Simulation summary

At the MACE-MPA-0 (machine-learned potential) level, Mg5CdO6 [Cmmm] shows a heat of formation of -2.48 eV atom⁻¹.
Experiment gives SnO2 (P42/mnm) an electron mass of 0.3 m_e (density-of-states). At the GGA-PBEsol level, tin oxide (SnO₂) [C222₁] shows a conduction-band effective mass of 0.47 m0.
At the LDA level, Al2PSb [P3m1] shows a mean atomic volume of 23.9 Å^3/atom.
At the GGA-PBEsol level, Ca2Sc2CAs2 [P-6m2] (+3.6% uniaxial strain along [0001], other dimensions held) shows a lowest zone-center optical phonon frequency (negative if imaginary) of 73.73 cm^-1.
Experimentally, Mn3Ga (tetragonal DO22, I4/mmm) has a band gap of 0 eV (a metal, no gap). At the WC level, the Mn-Ga compound Mn₃Ga [Pm-3n] shows a calculated bandgap energy of 0.00 eV.
At the HSE06@PBE level, gallium aluminum phosphide (Ga₂AlP₃) [P6₃mc] shows a calculated bandgap energy of 2.15 eV.
At the GFN1-xTB (tight binding) level, ordered In₀.₅Ga₀.₅N [P3m1] ((10-10) plane strained biaxially by +1.5%, remaining dimensions unchanged) shows a lowest zone-center optical phonon frequency (negative if imaginary) of 80.42 cm^-1.
At the optB88-vdW level, ordered NiSi₀.₂₅Ge₀.₇₅ [Cm] (-2.4% uniaxial deformation along [100]) shows an electronic density of states near the Fermi level (within about 0.2 eV) of 0.377 states/eV per atom.
At the GGA-PBEsol level, Mn2NiZnAl4 [Pmmm] shows a magnetic moment of 0.55 μ_B/atom.
At the SevenNet-0 (machine-learned potential) level, NaLaTi2O6 [I-42m] (-2.4% biaxial strain in the (001) plane) shows a mean atomic volume of 11.4 Å^3/atom.
At the r²SCAN level, niobium tungsten molybdenum selenide (NbW₂MoSe₈) [P3m1] shows an electronic density of states near the Fermi level (within about 0.4 eV) of 0.205 states/eV per atom.
According to PET-OMat-S (machine-learned potential), the Ag-Co-Al compound Ag₂CoAl [P3m1] has a heat of formation of 0.04 eV atom⁻¹.
At the PBE+D3(BJ) level, HfSSe [P3m1] shows a calculated bandgap energy of 0.54 eV.
In experiments on NaI (Fm-3m), the highest zone-centre phonon is 115 cm⁻¹ (film, far-infrared transmission). At the GGA-PBEsol level, NaI [Fm-3m] (remark: without LO-TO splitting) shows an ω_max(Γ) of 118 cm^-1.
At the MACE-MPA-0 (machine-learned potential) level, platinum palladium silicide (PtPdSi₂) [Cc] shows a bulk modulus B_0 of 166 GPa.
At the GGA-PBE level, ScSbSe₃ [Immm] (at 4 GPa) shows a mean atomic volume of 23.4 Å^3/atom.
According to r2SCAN+rVV10, the Bi-Cd compound Bi₂Cd [I4/mmm] (with the lattice vectors of Bi₂Pd) has a lowest zone-center optical phonon frequency (negative if imaginary) of 29.81 cm^-1.
At the r²SCAN level, a two-dimensional crystal of BSb (+1.2% equibiaxial in-plane strain) shows an electron affinity χ of 4.24 eV.
Measurements on KH2PO3S (Cm) find a volume of 14.40 Å³/atom (293 K, diffraction). At the GGA-PBEsol level, KH₂PO₃S [Cm] shows a mean atomic volume of 14.1 Å^3/atom.
According to LAK, LaAgOS [P3m1] (+4.5% shear, axes [1-100] and [0001]) has a calculated E_g^dir of 0.334 eV.
At the HSE06@PBE level, a two-dimensional crystal of ordered W₀.₅Mo₀.₅Se₂ (uniaxial ε = +2.4% along the shortest lattice translation) shows an ionization potential (IP) of 5.36 eV.
At the LDA level, W₃SnS₃Se₅ [P3m1] shows an electronic density of states near the Fermi level (within about 0.4 eV) of 0.165 states/eV per atom.
According to r²SCAN, YSc4GaN6 [Cm] (-0.5% biaxial strain in the (100) plane) has a hole effective mass (harmonic mean over directions) of 0.542 m0, a strain energy of 0.928 meV/atom and a ⟨σ_∥⟩ (tension positive) of -2.229 GPa.
When ScCuS2 (P3m1) is measured, the band gap is 2.05 eV (powder, diffuse reflection spectroscopy). At the GW (G0W0@LDA) level, scandium copper sulfide (ScCuS₂) [P3m1] shows a calculated bandgap energy of 1.80 eV.